We ran AM05 on a (111)-oriented nickel surface (8.0 Å film) and found that its E_vac − EF is 4.90 eV. As measured, it has a work function of 5.22 eV (fcc, single crystal, (111) face, thermionic emission).
We ran rev-vdW-DF2 on a (111)-oriented slab of Al2Pd (about 14 Å thick, with Cd for the outermost Al) and found that its E_vac − EF is 3.89 eV.
We ran PBEsol on a (001)-oriented C49-titanium disilicide surface (3.6 Å film) and found that its E_vac − EF is 4.37 eV. When TiSi2 (Fddd) is measured, the work function is 3.95 eV.
We ran PBE on a (100)-oriented orthorhombic Ru2TaTi surface (space group Pmma) (6.7 Å film) and found that its E_vac − EF is 4.56 eV.
We ran PBE on the (010) surface of CoPtAl2 (space group Pmc21) (10.3 Å film) and found that its E_vac − EF is 4.90 eV.
When a (001) film of TiAl4 (about 10 Å thick ({310} on the underlying cubic axes), with Pt for the outermost Al) is calculated with PBE+rVV10L, the E_vac − EF is 4.80 eV.
When a (110)-oriented tetragonal Al2PtRh surface (space group P4/mmm) (6.6 Å film) is calculated with r2SCAN, the E_vac − EF is 4.92 eV.
When the (11-20) surface of PtCoO2 (space group R-3m) (5.6 Å film) is calculated with PBEsol, the E_vac − EF is 4.92 eV.
We ran LDA on a (101)-oriented slab of titanium diantimonide (about 11 Å thick, with Pb for the outermost Sb) and found that its E_vac − EF is 4.19 eV.
We ran PBEsol on a (111)-oriented α-iron surface (4.0 Å film) and found that its E_vac − EF is 4.03 eV. When it is measured, the work function is 4.81 eV ((111) face).
When the (010) surface of CoTe2 (space group Pnnm) (15.5 Å film) is calculated with r2SCAN, the E_vac − EF is 4.81 eV.
We ran r²SCAN+D3(BJ)-ATM on a 2D sheet of trigonal PtSeTe (space group P3m1) (2 layers) (remark: doubtful) and found that its E_vac − EF is 4.14 eV.
We ran PBE on a (010)-oriented orthorhombic WNbSi4 surface (space group Cmmm) (16.1 Å film) and found that its E_vac − EF is 4.28 eV.
We ran r2SCAN on a (100)-oriented orthorhombic Ni2CoSi6 surface (space group Immm) (7.6 Å film) and found that its E_vac − EF is 5.00 eV.
When a (100)-oriented monoclinic Ti2GeSi3 surface (space group C2) (4.2 Å film) is calculated with PBEsol, the E_vac − EF is 4.30 eV.
When a (11-20)-oriented hexagonal titanium aluminide surface (space group P-6m2) (8.6 Å film) is calculated with r2SCAN, the E_vac − EF is 3.39 eV.